Computed values

Measurements on unstrained CoNi3 (alloy, Fm-3m) find an ordered moment of 1.9 μB (for Co, neutron diffuse scattering). Within GGA-PBEsol, CoNi₃ in P6̄m2 (+1.5% biaxial (0001) strain at constant perpendicular cell length) is found to have a mean Fermi velocity of 2.354 10⁵ m/s, a spin polarisation near the Fermi level of -77.42 %, a largest spin moment on one atom of 1.700 μB, an energy relative to the unstrained cell of 7.605 meV/atom and a mean in-plane stress, positive in tension of 7.530 GPa.